Calculated properties

## Ge₃NbSiTi [C2], (100) slab, 8.6 Å film
rev-vdW-DF2 results
vacuum work function: 4.40 eV

## Ge₂LaMgPt [I-4m2], neutral vacant Ge site, 25-atom cell, from the pure elements
DFT (r2SCAN) results
ΔE_f: 1.37 eV

## M'-type gadolinium orthotantalate
HLE17 results
calculated max. energy gap near E_F: 2.694 eV
calculated energy separation between the highest filled and lowest empty states: 2.694 eV

## Pt₂S₃Se [C2/m], 2D slab, 1 layer
rev-vdW-DF2 results
enthalpy of formation: -0.36 eV atom⁻¹

## Hg₃Se₄Tl₂ [C2/c], P incorporated on the Se sublattice (site 1 of 2), 1 in 16
DFT (r2SCAN) results
calculated max. energy gap near E_F: 1.285 eV
calculated energy separation between the highest filled and lowest empty states: 0.000 eV
experiment: undoped Hg3Se4Tl2 (C2/c): optical gap 1.57 eV (at an unstated temperature)

## Sb₄Zr₃ [I4/mmm], Hf incorporated on the Zr sublattice (14-fold site), 1 in 15
mBEEF results
electronic density of states near the Fermi level (within about 0.4 eV): 0.498 states/eV per atom

## CuH₂O₅Se [P-1], S incorporated on the O sublattice (site 5 of 5), 1 in 20
hybrid DFT (HSE06) results
calculated energy separation between the highest filled and lowest empty states: 3.089 eV
net spin magnetisation per cell: 4 μB
maximum spin magnetic moment on a single atom: 0.805 μB

## SSeZn₂ [Pmc2₁]
PET-OMat-S (machine-learned potential) results
enthalpy of formation: -0.76 eV atom⁻¹